Calculated properties

When hexagonal iron telluride is calculated with DFT-LDA, the net magnetic moment is 0.98 μB per atom.

We ran DFT (PBEsol) on CuNa2Ge2O6 [P21/c] and found that its net magnetic moment is 0.09 μB per atom.

When Pb2Fe2MnLu12 [I4/mmm] is calculated with DFT (PBE), the net magnetic moment is 0.00 μB per atom.

When SnRe2TaSe3S5 [P3m1] is calculated with DFT (PBE), the net magnetic moment is 0.01 μB per atom.

We ran WC on NbTiO4 [P4/mmm] and found that its net magnetic moment is 0.16 μB per atom.

We ran DFT (PBEsol) on CoPtNi4Cu2 [P3m1] and found that its net magnetic moment is 0.54 μB per atom.

We ran PBE+U on Co2Te3O9 [P63/m] and found that its net magnetic moment is 0.00 μB per atom.

When V3HfO8 [P-4m2] is calculated with DFT (PBE), the net magnetic moment is 0.25 μB per atom.

When Co2CaB2O7 [R3c] is calculated with DFT (r2SCAN), the net magnetic moment is 0.06 μB per atom.

When V2CuAgO6 [Cmcm] is calculated with DFT (r2SCAN), the net magnetic moment is 0.00 μB per atom.

We ran PBE+U on CuNiInF6 [P42nm] and found that its net magnetic moment is 0.23 μB per atom.

When MnNi3 [Pm-3m] (+1.6% biaxial strain in the (110) plane, other dimensions held) is calculated with DFT-LDA, the net magnetic moment is 1.02 μB per atom. As measured, unstrained Ni0.75Mn0.25 (Pm-3m) has a saturation moment per atom of 1.02 μB (atomically ordered).

When MnCoSb2As2 [Pm] (at 4 GPa) is calculated with DFT (r2SCAN), the net magnetic moment is 0.33 μB per atom.

When grattarolaite (Fe3PO7) [R3m] (-1.2% biaxial strain in the (0001) plane) is calculated with DFT (PBE) (remark: not the ground state), the net magnetic moment is 1.36 μB per atom.

When Mn2GeMoO7 [Cm] is calculated with PBEsol+U, the net magnetic moment is 0.91 μB per atom.

We ran PBE+U on Eu3Pd12Ag8P6 [Fm-3m] and found that its net magnetic moment is 0.73 μB per atom.

When FeTiO3 [R3c] is calculated with TPSS, the net magnetic moment is 0.80 μB per atom.

We ran DFT (PBE) on L12 Fe3Ga [Pm-3m] (+3% uniaxial strain along [001]) and found that its net magnetic moment is 1.75 μB per atom.

When WMo2VSe8 [P-6m2] (+1.5% biaxial strain in the (0001) plane) is calculated with DFT (PBE), the net magnetic moment is 0.07 μB per atom.

We ran PBE+U on MnYTeO6 [C2/c] and found that its net magnetic moment is 0.44 μB per atom.

We ran PBE+U on VZnNa2F7 [Imma] and found that its net magnetic moment is 0.18 μB per atom.

We ran DFT (r2SCAN) on tetrataenite (FeNi) (+0.75% uniaxial strain along [001]) and found that its net magnetic moment is 1.77 μB per atom. As measured, unstrained Fe0.5Ni0.5 (alloy, Fm-3m) has a saturation moment per atom of 1.65 μB (magnetisation).

When CrSc2N2O2 [P-6m2] is calculated with DFT (PBEsol), the net magnetic moment is 0.19 μB per atom.

When MnCoErSi2 [I-4m2] is calculated with DFT (PBEsol) (remark: not the ground state), the net magnetic moment is 0.87 μB per atom.